Computed values

Co2Cu3Pt3 (Pm); PET-OMat-S (machine-learned potential); V/N: 13.2 Å3/atom
CsTaAs2O8 (C2/m), (010) plane strained biaxially by -1%; HSE06 hybrid DFT; V/N: 18.3 Å3/atom
KAgCl3 (R-3c), (0001) plane strained biaxially by +1.6%; r2SCAN meta-GGA; V/N: 25.9 Å3/atom
BeCu2SiTeSe3 (P1); PET-MAD-S 1.6 (machine-learned potential); V/N: 21.0 Å3/atom
C6H4N2O4 (P21/c), external pressure of 1.5 GPa; PET-OMAD-S+D3(BJ) (machine-learned potential); V/N: 9.1 Å3/atom; vs lab value: C6H4N2O4 (P21/c) at ambient pressure: volume 10.42 Å³/atom (diffraction)
C2H8FN4O4P (Cc); r2SCAN+D3(BJ); V/N: 9.1 Å3/atom; vs lab value: volume 9.40 Å³/atom (120 K, diffraction)
MnNi6Ga (P-6m2); r2SCAN+rVV10; V/N: 11.1 Å3/atom
ZnPo (P63mc), +3% biaxial strain in the (0001) plane; DFT (PBEsol); V/N: 32.3 Å3/atom; vs lab value: unstrained ZnPo (F-43m): volume 31.39 Å³/atom (diffraction)
BaSrRhSn (R3m); r2SCAN meta-GGA; V/N: 39.8 Å3/atom
TiNbInC (P-3m1); DFT (PBEsol); V/N: 15.1 Å3/atom
SiO2 (P21/c), (100) plane strained biaxially by -1.5%; DFT (PBEsol); V/N: 15.9 Å3/atom; vs lab value: unstrained SiO2 (P3221): volume 12.58 Å³/atom (298 K, diffraction)
Fr4CdP2 (R-3m); r2SCAN meta-GGA; V/N: 47.9 Å3/atom